DFT results

With r2SCAN+D3(BJ), we obtain for the neutral indium vacancy (VIn) (site 6 of 6) in AsIn2N (#1) (24-atom supercell, elemental reference states) an energy of formation of 4.23 eV.
With r2SCAN, we obtain for FePt5(10-10) surface (#189) (film thickness 4.1 Å) a nearest-neighbor distance averaged over all atoms of 2.607 angstrom, a slab thickness d between the centres of the outermost atoms of 2.578 angstrom and a min. internuclear distance of 2.573 angstrom.
Calculations on a neutral sulfur antisite on the selenium site (SSe) (site 1 of 4) in SSeZr (#156) (36 atoms per supercell) with TM yield a calculated largest eigenvalue gap in the neighborhood of the Fermi level of 0.376 eV and a calculated electronic gap between occupied and empty levels of 0.376 eV. Experimentally, undoped SSeZr (alloy, P-3m1) has a band gap of 1.32 eV (optical absorption).
With r2SCAN, we obtain for CaO4Pu(11-20) surface (#166) (film thickness 5.8 Å) a maximum local spin moment of 3.262 Bohr magnetons.
With PBEsol, we obtain for Fe2MnNi4Pt4 (#71) an E_form of -0.14 eV/atom.
With PBEsol, we obtain for Li2Na2NbTa3Te8 (#8) an average volume per atom of 23.3 Å³ per atom.
With HSE06, we obtain for a neutral Na-on-Sn antisite in Na10SrSn12 (I-43m) (46-atom cell) (remark: doubtful) a calculated largest eigenvalue gap in the neighborhood of the Fermi level of 0.424 eV and a calculated electronic gap between occupied and empty levels of 0.424 eV.
With r2SCAN, we obtain for a neutral Li interstitial in Sr2Zn2Sb2O (P63/mmc) (42-atom cell) a largest atomic shift in the host crystal of 0.552 angstrom.
With HISS, we obtain for Cd2SeTe(010) surface (#8) (film thickness 6.7 Å) a calculated min. direct gap of 2.741 eV.
Calculations on a substitutional silicon impurity at the aluminum site (SiAl) (site 1 of 3) in Al3As2GaN2 (#6) (substituted fraction x = 1/12) with r2SCAN yield a lattice parameter a of 5.742 angstrom, a lattice parameter b of 3.593 angstrom, a lattice parameter c of 6.131 angstrom, an average nearest-neighbor distance at the 2-coordinate dopant site of 1.854 angstrom and a relative change in volume per atom of 0.103 %.
With r2SCAN+SOC, we obtain for the (110) surface of Sr2CaBN3 (P4/mmm) (10.4 Å film) (remark: doubtful: it includes the strain energy of another functional's geometry) a γ_surf of 0.55 J m⁻².
Calculations on the (10-10) surface of Y3MnAl3Ge2 (P-62m) (17.9 Å film) with optB88-vdW (remark: not the ground state) yield a vacuum work function of 2.88 eV.
With PBEsol, we obtain for a neutral O vacancy (site 1 of 3) in BaMnO3 (R3m) (30-atom cell) a net spin magnetic moment per cell of 6 Bohr magnetons and a maximum local spin moment of 2.811 Bohr magnetons.
Calculations on a substitutional niobium impurity at the titanium site (NbTi) in AgNi2Ti2 (#127) (substituted fraction x = 1/12) with r2SCAN+SOC yield a density of states N(E) averaged over approximately EF ± 0.4 eV of 0.767 states/eV per atom.
With r2SCAN, we obtain for a substitutional iridium impurity at the platinum site (IrPt) (4-fold site) in FeGe4Pt3Y2 (#115) (substituted fraction x = 1/12) a lattice parameter a of 4.127 angstrom, a lattice parameter c of 10.40 angstrom, an average nearest-neighbor distance at the 4-coordinate dopant site of 2.411 angstrom and a relative change in volume per atom of -0.143 %.
Calculations on MgS (#36) with HSE06 yield a calculated E_gap of 4.54 eV.